DFT results

Calculations on orthorhombic LaNi$_{6}$Pt$_{4}$Y [Immm, no. 71] (nonmagnetic calculation) with hybrid DFT (HSE06) yield a theoretical band gap of 0.0 eV.
Calculations on LiGeNO [Pmmn] with DFT-PBEsol yield an average volume per atom of 9 A^3/atom.
Calculations on tetragonal AgCu [P4/mmm, no. 123] with WC yield a theoretical band gap of 0.0 eV.
With DFT (r2SCAN), we obtain for orthorhombic Hf$_{2}$P$_{2}$PdRu [Fdd2, no. 43] an average volume per atom of 18 A^3/atom.
With DFT (r2SCAN), we obtain for La2Pd4Al3Si [P-4m2] a unit cell dimension a of 4.384 Å, a unit-cell edge length c of 10.08 Å, a ρ$_{calc}$ of 6.965 g/cm^3 and a nearest-neighbor distance averaged over all atoms of 2.676 Å.
Calculations on C4H10O [P1] with r²SCAN+D3(BJ) (remark: doubtful) yield an orientationally averaged effective hole mass (harmonic average) of 8.742 m₀.
With DFT (r2SCAN), we obtain for orthorhombic Ge$_{2}$O$_{4}$Sn [Pmc2$_{1}$, no. 26] a ρ$_{calc}$ of 5.649 g/cm^3, a nearest-neighbor distance averaged over all atoms of 1.941 Å, a unit cell dimension a of 5.734 Å, a b lattice parameter of 8.457 Å, a unit-cell edge length c of 7.952 Å and an average Ge-site bond length (first coordination sphere) of 1.969 Å.
With PET-MAD-S 1.6 (machine-learned potential), we obtain for Al3Te2Se2 [C2/m] (-0.75% biaxial strain in the (100) plane) an average volume per atom of 23 A^3/atom.
With DFT (r2SCAN), we obtain for Cu2InAlO4 [P2/m] (+1% biaxial strain in the (100) plane) a largest O–ligand distance in the first coordination shell of 2.180 Å and an out-of-plane strain ε$_{⊥}$ for the (100) orientation of -1.027 %.
Calculations on C2H4S2 [Pna21] (+0.75% shear strain between [010] and [100]) with rVV10 (remark: doubtful: the cell may not be fully relaxed) yield a theoretical band gap of 1.8 eV.
Calculations on rhombohedral S$_{3}$Sb$_{4}$ [R$\bar{3}$m, no. 166] (-1.5% biaxial strain parallel to (0001), zero out-of-plane strain) with rev-vdW-DF2 yield a density of states within about 0.4 eV of the Fermi energy of 0.139 states/eV per atom, an energy difference ΔE with respect to the unstrained lattice of 4.817 meV/atom and a half-trace of the in-plane stress tensor (compression negative) of -1.980 GPa.
In the lab, unstrained Cl3FeRb (P63/mmc) shows an ordered moment of 2 μB (for Fe, 1.6 K, neutron powder diffraction). Calculations on cubic Cl$_{3}$FeRb [Pm$\bar{3}$m, no. 221] (uniaxially strained by -0.75% along [001]) with LDA+U yield a largest local spin magnetic moment μ$_{spin}$ of 3.588 Bohr magnetons.